Within HSE06 hybrid DFT, Pb5MgSe3S3 in P4/mmm is found to have a theoretical band gap of 0.83 eV.
MnTeS2 in R-3m (ε_biax = +2% in the (0001) plane, all other strains zero) was studied in HSE06 hybrid DFT, where its density of states within about 0.2 eV of the Fermi level equals 0.431 states/eV per atom, its spin polarisation near the Fermi level equals 50.26 % and its largest spin moment on one atom equals 3.879 μB.
Within r²SCAN+rVV10, Rh3Ni3Ru2Al8 in P4/mmm (P4/mmm-ordered, unlike-pair fraction 67%) is found to have a theoretical band gap of 0.00 eV.
Hf6CoGa2 in P-62m (at 8 gigapascals) was studied in r2SCAN meta-GGA, where its change in volume equals -5.442 %.
Within HSE06 hybrid DFT, CaCuF6 in C2/m is found to have a largest spin moment on one atom of 0.543 μB.
Within MACE-MPA-0 (machine-learned potential), Sn3Ge12C in P3m1 is found to have a formation energy of 0.22 eV/atom.
Within SevenNet-l3i5 (machine-learned potential), Ti3SiC in Pm-3m is found to have a lowest optical phonon at the zone centre (negative if imaginary) of 112.7 cm⁻¹.
Within MACE-MPA-0 (machine-learned potential), Ta5Ru in C2/m is found to have a lowest optical phonon at the zone centre (negative if imaginary) of 110.2 cm⁻¹.
Within vdW-DF-cx, CoCu3Al4 in P4/mmm is found to have a magnetic moment of 0.03 μB/atom.
GaSiGe2C3N in Pm was studied in HISS+SOC, where its theoretical smallest direct gap equals 4.541 eV and its hole mass (harmonic mean over directions) equals 0.531 m_e.
Within HSE06 hybrid DFT, Zr3Fe2Au in P4/mmm is found to have a volume of 17.1 Å³/atom.
CrCo3 in P63/mmc was studied in MACE-MPA-0 (machine-learned potential), where its formation energy equals 0.02 eV/atom.
NbV4Rh in F-43m was studied in r²SCAN+rVV10, where its density of states within about 0.2 eV of the Fermi level equals 1.203 states/eV per atom.
Hf2N2O in C2/m (-2% biaxial strain in the (001) plane) was studied in DFT (PBEsol), where its hole mass (harmonic mean over directions) equals 0.827 m_e, its energy relative to the unstrained cell equals 13.40 meV/atom and its mean in-plane stress, positive in tension equals -9.320 GPa.
Ti2NbWCo4Al4 in Cm was studied in SevenNet-l3i5 (machine-learned potential), where its formation energy equals -0.39 eV/atom.
Ti3Mo in I4/mmm was studied in rVV10 (remark: doubtful: the average over energy may be far from the value at the Fermi level itself, and can even change the other way), where its density of states within about 0.2 eV of the Fermi level equals 1.494 states/eV per atom.
Within PET-OMAD-S (machine-learned potential), NaLiV2S4 in P-3m1 is found to have a lowest optical phonon at the zone centre (negative if imaginary) of 64.91 cm⁻¹.
Mn2B in Fddd (ε_biax = -1.5% in the (100) plane) was studied in MACE-MPA-0 (machine-learned potential), where its volume equals 8.7 Å³/atom. When unstrained Mn2B (I4/mcm) is measured, the volume is 9.29 Å³/atom (diffraction).
Within MS-B86bl, Ti6Ga2O in Fm-3m is found to have a formation energy of -0.87 eV/atom.
Within HSE06 hybrid DFT, ordered YTe0.5S0.5 in P63/mmc is found to have a volume of 24.6 Å³/atom.
Within r2SCAN meta-GGA, Li2HgGeS2Se2 in Fmm2 (ε_biax = -1% in the (001) plane) (remark: doubtful) is found to have a hole mass (harmonic mean over directions) of 1.044 m_e.
Ir3RuO8 in Immm (uniaxial [100] strain of +2%) was studied in r2SCAN meta-GGA, where its volume equals 10.6 Å³/atom.
TaHf5O12 in C2/m was studied in PET-OMat-S (machine-learned potential), where its bulk modulus equals 215 GPa.
Ni2Co3In3 in P-62m was studied in DFT (PBEsol), where its density of states within about 0.2 eV of the Fermi level equals 1.073 states/eV per atom, its spin polarisation near the Fermi level equals -68.55 % and its largest spin moment on one atom equals 1.221 μB.